Calculated properties

Q: What does DFT (PBE) give for L10 ZnPt (space group P4/mmm, tetragonal)?
A: The lattice constant a is 2.875 Å, the lattice constant c is 3.539 Å, the density is 14.79 g/cm³, the mean distance to the nearest neighbour is 2.695 Å and the shortest distance between two atoms is 2.695 Å.
Experimentally, ZnPt (P4/mmm) has a = 2.864, c = 3.51 Å (diffraction).

Q: What does DFT (PBE) give for Sn substituting for In (next to 3 As and 1 P) in CuPt-ordered In2PAs (space group R3m) (1 in 14) (remark: doubtful)?
A: The substitution energy is 0.49 eV.

Q: What does PET-OMAD-S (machine-learned potential) give for monoclinic InSb₂Ga₆Al₃P₁₂ (space group C2, monoclinic)?
A: The volume is 21.5 Å³ per atom.

Q: What does PBE+D3(BJ) give for a sheet of SnPtS4 (space group C2/m) (4 layers)?
A: The ionization potential is 5.94 eV.

Task: estimate the r2SCAN meta-GGA result for the (112̄0) face of trigonal HfSiC₂ (space group P3m1, trigonal) (8.3 Å slab).
Answer: electron affinity 2.83 eV

Q: What does PBE+D3(BJ) give for the (100) face of orthorhombic AlGa₄P₄As (space group Imm2, orthorhombic) (5.8 Å slab)?
A: The theoretical smallest direct gap is 0.721 eV.

Q: What does DFT (PBE) give for the (112̄0) face of rhombohedral Ga₃Al₂P₅ (gallium aluminum phosphide) (space group R3m, rhombohedral) (7.8 Å slab)?
A: The ionization potential is 5.53 eV.

Q: What does DFT-LDA give for the (112̄0) face of trigonal HgCdSeTe (space group P3m1, trigonal) (8.8 Å slab)?
A: The electron affinity is 4.61 eV.

Task: estimate the DFT (PBEsol) result for monoclinic TiMoAl₄ intermetallic (space group C2/m, monoclinic).
Answer: lattice constant a 7.829 Å, lattice constant b 7.708 Å, lattice constant c 6.361 Å, density 4.590 g/cm³, mean distance to the nearest neighbour 2.633 Å and β of the conventional cell 108.4 °

Q: What does DFT (PBE) give for substitutional B on the C site in wurtzite SiC (1 out of 18) (remark: doubtful: it includes the strain energy of another functional's geometry)?
A: The substitution energy is 2.22 eV.

Q: What does HSE06@PBE give for a two-dimensional (2D) nanosheet of monoclinic MoW₂S₅Se (space group Cm, monoclinic) (number of layers: 1)?
A: The theoretical smallest direct gap is 2.395 eV.

Q: What does DFT-LDA give for the (010) face of orthorhombic TiNbB₂ (titanium niobium boride) (space group Amm2, orthorhombic) (6.5 Å slab)?
A: The work function is 3.74 eV.